Simulation summary

[GFN1-xTB (tight binding)] SSeW, atomically thin sheet, uniaxial strain εxx = +2.25%, x ∥ shortest lattice vector: directional harmonic mean hole mass ⟨1/mh*⟩⁻¹ = 0.756 m_e, energy difference ΔE with respect to the unstrained lattice = 5.008 meV atom⁻¹, σ2D (uniaxial, tensile positive) = 2.284 N/m
[PBEsol] Ta3VO10 [Amm2], +3% shear strain between [001] and [100]: energy difference ΔE with respect to the unstrained lattice = -0.581 meV atom⁻¹, τ = -0.149 GPa
[r2SCAN] cubic B6Ba [Pm-3m], +3% isotropic strain within the (111) plane: lowest zone-centre optic mode frequency (negative when imaginary) = 157.3 cm⁻¹
[PBEsol] ZrMoN2 [P-6m2], -1% biaxial strain in the (0001) plane: computed energy band gap = 0.00 eV
[PBE] hexagonal MoN [P63/mmc], +3% biaxial strain in (0001), no Poisson relaxation: mean nearest-neighbor separation = 2.202 Å, min. Mo–1NN distance = 2.186 Å, d_max from Mo to its first coordination shell = 2.249 Å
[MACE-MPA-0 (machine-learned potential)] tetragonal KLaNb2O6 [P4/mmm]: formation enthalpy = -2.82 eV atom⁻¹
[LDA] SiGe5N8 [Pm], +1.5% biaxial strain in the (001) plane, other dimensions held: computed energy band gap = 2.30 eV
[r2SCAN] LiBiSe2 [P4mm]: directional harmonic mean hole mass ⟨1/mh*⟩⁻¹ = 0.149 m_e
[PBEsol] MnTe [P63/mmc], -1.5% biaxial strain in the (0001) plane: a = 3.913 Å, ρ_calc = 7.306 g cm⁻³, mean nearest-neighbor separation = 2.748 Å, min. Te–1NN distance = 2.748 Å, d_max from Te to its first coordination shell = 2.748 Å, out-of-plane strain normal to (0001) = 1.118 %; vs measured: unstrained MnTe (NiAs type, P63/mmc): a = 4.12, c = 6.69 Å; unstrained MnTe (hexagonal, P63/mmc): density = 6 g/cm³ (298 K)
[LDA] CsCl-type HfRu: average volume per atom = 16.1 A^3/atom; vs measured: volume = 16.77 Å³/atom (diffraction)
[PBEsol] orthorhombic O6Si2Ti [C222] (remark: without LO-TO splitting): highest optical phonon frequency at Γ = 1149 cm⁻¹
[LDA] rhombohedral N5Ti4Zr [R-3m], +1.6% isotropic strain within the (0001) plane: out-of-plane strain normal to (0001) = -1.228 %
[r2SCAN+SOC] tetragonal N2SbTh2 [I4/mmm], under 2 GPa: density of states within about 0.2 eV of the Fermi energy = 0.210 states/eV per atom
[WC] InGa2AlP4 [Cm] (remark: doubtful: it includes the strain energy of another functional's geometry): formation enthalpy = -0.37 eV atom⁻¹
[RPBE] tetragonal Br2ClCsSc [P4/mmm], +2.25% isotropic strain within the (110) plane: density of states within about 0.2 eV of the Fermi energy = 0.828 states/eV per atom, energy difference ΔE with respect to the unstrained lattice = 5.325 meV atom⁻¹, mean biaxial stress (tension positive) = 0.898 GPa
[PBE] cubic CaMn2Se4 [Fd-3m]: density of states within about 0.4 eV of the Fermi energy = 0.499 states/eV per atom, spin polarisation in the vicinity of the Fermi level = 92.82 %, maximum local spin moment = 3.806 μ_B